Computed values

1. MoNa3O3N in Pmn2_1: DFT-r2SCAN atomic volume 15.8 A^3/atom; vs measured: volume 15.96 Å³/atom (diffraction)
2. MgO/MnO/Ag(100) at −0.3% strain: VASP (PBE+U) E_vac − E_F 3.66 eV, ΔE_ordering 8.8 meV, thickness-integrated film stress -4.95 N/m, interfacial work of separation 0.470 J m⁻²
3. fourfold-coordinated Cl adjacent to Sn and Si in Y2O3 at Δμ(O) = −4 eV: VASP (PBEsol, Makov-Payne) ionic relaxation energy for the first excess electron 1.17 eV, optical ionization energy of the first trapped electron 3.22 eV, effective electron correlation energy U -0.290 eV
4. Si: silicon with 2 Al and 1 As added, and 1 Si removed, in charge state +2, structure 5f7b4d: our DFT code (PBEsol) total energy change from the initial state -0.13 eV
5. Ge4TeS3 in R3: DFT-HSE06 calculated direct band gap 1.18 eV
6. Li4Lu5Po6Te4 in P-3m1, (0001) surface: r2SCAN+rVV10 surface energy σ 0.16 J m⁻²
7. La3AsS3 in R3c: DFT-HSE06 calculated energy band gap 1.43 eV
8. InSe, doped with 10^17.3 cm⁻³ Cd, grown at 650 °C with anion share 0.67: our DFT code (r2SCAN) log₁₀ of the free-hole density n_h in cm⁻³ 17.19, decimal logarithm of the compensation charge density in cm⁻³ 15.92, log₁₀ of the solute saturation concentration in cm⁻³ 18.27, supersaturation Δμ -0.230 eV
9. ZnPb3BaF10 in Cm: DFT-r2SCAN atomic volume 15.8 A^3/atom
10. MgCaBaGe2 in Amm2: DFT-r2SCAN formation energy -0.65 eV/atom
11. L12 Pd3La (111) in Pm-3m: DFT-PBE E_vac − E_F 3.61 eV
12. Mg4Ca3Si4 (100) in Immm: PET-MAD (on structures that it relaxed, not DFT) MLIP activation barrier E_a for H2 dissociation from the gas phase at MLIP-optimized geometries 0.17 eV
13. ReMnRh3 in I4mm: DFT-r2SCAN total magnetic moment per atom 0.00 μ_B/atom
14. LiZn2GaO4 in Cmc21: DFT-r2SCAN mass density 5.02 g/cm3, energy relative to the most stable decomposition products 4 meV atom⁻¹, cohesive energy E_c 4.26 eV/atom
15. NbPS in Immm, compare: mixture: LDA against the same mixture LDA energy relative to the mixture of competing phases 32 meV atom⁻¹
16. 2 nm thick TiN with Σ5(210) grain boundaries decorated with both Al and O: VASP (PBEsol), unrelaxed common logarithm of the failure time t_f in hours -0.11, dissolution energy of Cu 0.466 eV, Cu migration barrier 0.980 eV, GB energy 1.31 J m⁻²
17. L12-structured Ni3Pt with the Pt-richness parameter set to 1: our DFT code (PBE, five facets) averaged work function 5.18 eV, spread in electron work function (EWF) 93 meV, mean surface stress ⟨f⟩ 2.34 N/m
18. ReNb (211) in Pm-3m: DFT-PBE surface energy σ 3.08 J m⁻²
19. 1.15-µm-thick Al2Ga2As3P layer doped at 1 × 10¹⁵ cm⁻³: VASP (mBJ) (remark: an upper limit) log10 of the tunneling current density at breakdown -20 A/cm²
20. CoKO2 in R-3m: r2SCAN+rVV10 atomic volume 10.9 A^3/atom; vs measured: CoKO2 (P4/nmm): volume 14.36 Å³/atom (diffraction)
21. 550 °C-grown GaAs + 50% GaSb alloy (anion share 0.3, Zn dopant at 10^16.4 atoms/cm³): VASP (PBEsol with hybrid band edges) (remark: an upper limit) decimal logarithm of the compensation charge density in cm⁻³ 12
22. Li5O2Cl in Imm2: DFT-r2SCAN mass density 1.99 g/cm3, energy relative to the most stable decomposition products 62 meV atom⁻¹
23. CsCl-type thallium bromide (111): HSE06, with the vacuum from r2SCAN+rVV10 ionisation potential at the HSE06 level 5.80 eV, depth of the HSE06 conduction band edge below the vacuum level at the most stable surface 3.34 eV
24. NaBa2VO5 in Cc, interstitial O: DFT-r2SCAN E_bind (single O interstitial) 0.66 eV, ΔV_rel(O_i) 3.3 Å³, total magnetic moment of the cell with one extra O atom relative to the pristine cell 0.00 μB